With HSEsol, we obtain for WP₂ (space group C2/m, No. 12) (+3% uniaxial strain along [100]) a theoretical electronic band gap of 0.00 eV. When unstrained WP2 (Cmc21) is measured, the band gap is 0 eV (a metal, no gap).